Calculated properties

Q: What does PET-OMat-S (machine-learned potential) give for Te2SeO9 (P-3m1) (at 16 GPa)?
A: The volume is 12.2 Å³/atom.

Q: What does PET-OMAD-S (machine-learned potential) give for InHF2 (P4/mmm) (+3% biaxial strain in the (001) plane)?
A: The volume is 17.3 Å³/atom.

Task: estimate the PBE result for tetragonal yttrium dicarbide (I4/mmm) ((100) plane strained biaxially by +2%).
Answer: volume 14.4 Å³/atom
Experimentally, unstrained YC2 (I4/mmm) has a volume of 13.95 Å³/atom (diffraction).

Task: estimate the PBE result for Co3ZnSi5 (P3m1) ((0001) plane strained biaxially by +2.4%).
Answer: volume 13.5 Å³/atom

Q: What does MACE-MPA-0 (machine-learned potential) give for Zr7C3N4 (C2/m) ((001) plane strained biaxially by -1.6%)?
A: The volume is 12.3 Å³/atom.

Task: estimate the GFN1-xTB (tight binding) result for guanajuatite (bismuth(III) selenide) (remark: doubtful: it relaxed to a cell whose proportions differ from the given one's by over 8%).
Answer: volume 25.2 Å³/atom
Measurements on it find a volume of 28.11 Å³/atom (diffraction).

Q: What does PBEsol give for Zn2Cd4SeTe5 (Pmm2)?
A: The volume is 31.0 Å³/atom.

Q: What does optB88-vdW give for In2AlP3 (I-4m2)?
A: The volume is 24.3 Å³/atom.

Task: estimate the PBEsol result for PtPdSi (Pm).
Answer: volume 14.1 Å³/atom

Q: What does PET-OMAD-S (machine-learned potential) give for rock-salt lanthanum arsenide (+1% [111] uniaxial strain)?
A: The volume is 28.9 Å³/atom.
In the lab, unstrained LaAs (Fm-3m) shows a volume of 29.09 Å³/atom (diffraction).

Q: What does PBEsol give for Nb4AlC3 MAX phase (-0.75% [1-100] uniaxial strain)?
A: The volume is 12.7 Å³/atom.

Task: estimate the r²SCAN result for matlockite-type SrFCl (P4/nmm).
Answer: volume 19.8 Å³/atom
Measurements on SrFCl (P4/nmm) find a volume of 19.74 Å³/atom (diffraction).

Q: What does PET-OMAD-S (machine-learned potential) give for CdSbBiS (P4/nmm) (P = 3 GPa)?
A: The volume is 23.5 Å³/atom.

Task: estimate the PET-OMAD-S (machine-learned potential) result for SnPbSeTe (P21/m) (-2.4% biaxial strain in the (100) plane).
Answer: volume 28.9 Å³/atom

Task: estimate the PBEsol result for La3Pd3As4 (I-43d).
Answer: volume 21.5 Å³/atom

Task: estimate the PET-OMat-S+D3(BJ) (machine-learned potential) result for lead tetrafluoride (I4/mmm) (P = 2 GPa).
Answer: volume 14.3 Å³/atom
In experiments on PbF4 (I4/mmm) at ambient pressure, the volume is 14.48 Å³/atom (diffraction).